DFT results

MACE-MPA-0 (machine-learned potential) gives NaTlO₂ in I4₁/amd a volume of 14.0 Å³/atom.

PET-OMAD-S (machine-learned potential) gives LaIr₂Ga₂ in P4/nmm a bulk modulus of 137 GPa.

HSE06 gives the CsRb₄Br₅(110) surface in I4/mmm (3.5 Å film) a calculated band gap of 5.12 eV.

r²SCAN+rVV10 predicts that the S_I defect in Cs₂LiCrI₆ in P3̄m1 (1 in 18) has a calculated widest gap near the Fermi level of 0.733 eV and a calculated gap between filled and empty levels of 0.733 eV.

PBEsol gives LaCe₃In₂Ge₄ in Amm2 a formation energy of -0.68 eV/atom.

PBEsol predicts that the MgAu₄Zn₂Al(101̄0) surface in R3̄m (5.2 Å film) (remark: doubtful) has a density of states within about 0.2 eV of the Fermi level of 0.279 states/eV per atom.

HSE06 predicts that Pt₂AuCu in P6₃/mmc has a calculated band gap of 0.00 eV.

r²SCAN+SOC predicts that the neutral Ca_Zn defect in Ca₂Rh₃Zn in R3̄m (24-atom cell, from the pure elements) has a formation energy of 1.78 eV.

r²SCAN gives the P_O defect (5-fold site) in BaO₃ in Aea2 (16.7% P) a calculated gap between filled and empty levels of 0.447 eV.

HSE06 gives the B₄P₂AsSb(112̄0) surface in R3m (6.7 Å film) a calculated band gap of 1.02 eV.

HSE06 gives the neutral Al_As defect in In₂Al₂AsSb₃ in P1 (32-atom cell) a calculated widest gap near the Fermi level of 0.854 eV and a calculated gap between filled and empty levels of 0.000 eV.

HSE12s predicts that the SrGeTeO₆(112̄0) surface in P312 (10.2 Å film) has a calculated band gap of 3.95 eV.

HSE06 predicts that the (110) surface of YMnAu4 in P4/mmm (7.5 Å film) (remark: doubtful: it includes the strain energy of another functional's geometry) has a surface energy of 0.87 J/m2.

r²SCAN+rVV10 gives Mg₈Ag₂In in Imm2 a density of states within about 0.4 eV of the Fermi level of 0.297 states/eV per atom.

LDA gives BaSrCu2Si2 in P-3m1 (remark: doubtful: it includes the strain energy of another functional's geometry) a formation energy of -0.31 eV/atom.

HISS predicts that the Y₃Se₂(101̄1) surface in R3̄c (11.3 Å film) has a work function of 3.00 eV.

r²SCAN+rVV10 gives Heusler MnCo₂Sn a magnetic moment of 1.30 μB/atom. When it is measured, the saturation moment per atom is 1.235 μB (powder, 5 K, SQUID).

r²SCAN gives a (0001)-oriented film of MnAu₃ (about 9 Å thick, with Pt for the outermost Au) a largest spin moment on one atom of 4.476 μB.

HSE06 predicts that Ca substituting for K (site 1 of 2) in KSe in P-62m (1 in 18) has a calculated widest gap near the Fermi level of 0.895 eV and a calculated gap between filled and empty levels of 0.000 eV.

r²SCAN gives the neutral Cuᵢ defect in vacancy-ordered double perovskite K₂TiCl₆ in Fm3̄m (36-atom cell) a largest shift of a host atom of 0.077 Å.

HSE06 predicts that the (100) surface of In4SbTe3 in I4/mmm (9.2 Å film) (remark: doubtful) has a work function of 4.37 eV.

r²SCAN gives LuRhSn in P31m a lattice constant a of 7.549 Å and a lattice constant c of 3.650 Å.

HISS+SOC predicts that the (100) surface of In5As4Sb in Imm2 (4.4 Å film) has an ionization potential of 5.65 eV.

PBEsol predicts that the Te_Se defect (site 1 of 3) in a sheet of Hf₂SSe₃ (1 in 18) has an ionization potential of 5.46 eV.